* In3GaSe3S, substitutional Sn on the Ga site (Sn_Ga) in a sheet, 1 out of 4: r2SCAN lattice constant a 3.982 Å, lattice constant b 6.841 Å, height between the outermost atoms 5.420 Å, mean distance from the doped site to its 4 nearest neighbours 2.760 Å, change in area per atom 1.953 %
* NbVInC (P-3m1), substitutional Ga on the In site (Ga_In), x_Ga = 25%: r2SCAN lattice constant a 3.102 Å, lattice constant c 13.68 Å, mean distance from the doped site to its 12 nearest neighbours 2.934 Å, change in volume per atom -2.700 %
* UV2 (Fd-3m), substitutional Lu on the U site (Lu_U), 1 out of 8: r2SCAN lattice constant a 7.297 Å, mean distance from the doped site to its 16 nearest neighbours 3.086 Å, change in volume per atom 1.270 %
* TmMn2Ge2 (I4/mmm): PBEsol lattice constant a 3.881 Å, lattice constant c 10.69 Å, density 8.750 g/cm³, mean distance to the nearest neighbour 2.518 Å, shortest distance between two atoms 2.391 Å [expt.: a = 3.954, c = 10.823 Å (polycrystal, 300 K, powder X-ray diffraction)]
* In3Ga2Sb5 (Cm), substitutional Al on the Ga site (Al_Ga), 1 out of 6: r2SCAN lattice constant a 7.812 Å, lattice constant b 22.63 Å, lattice constant c 4.510 Å, mean distance from the doped site to its 4 nearest neighbours 2.696 Å, change in volume per atom 0.086 %
* ZnWO4 (P2/c), Pd substituting for Zn, 1 in 4: r2SCAN lattice constant a 4.702 Å, lattice constant b 5.768 Å, lattice constant c 4.947 Å, mean distance from the doped site to its 6 nearest neighbours 2.172 Å, change in volume per atom 2.057 %
* SrHfP2O8 (C2/m): HSE06 lattice constant a 8.402 Å, lattice constant b 5.315 Å, lattice constant c 7.566 Å
* Cr3AgO8 (P-1), Mn substituting for Cr (6-fold site), 1 in 9: HSE06 lattice constant a 5.119 Å, lattice constant b 5.045 Å, lattice constant c 7.222 Å, mean distance from the doped site to its 6 nearest neighbours 1.998 Å, change in volume per atom 0.430 %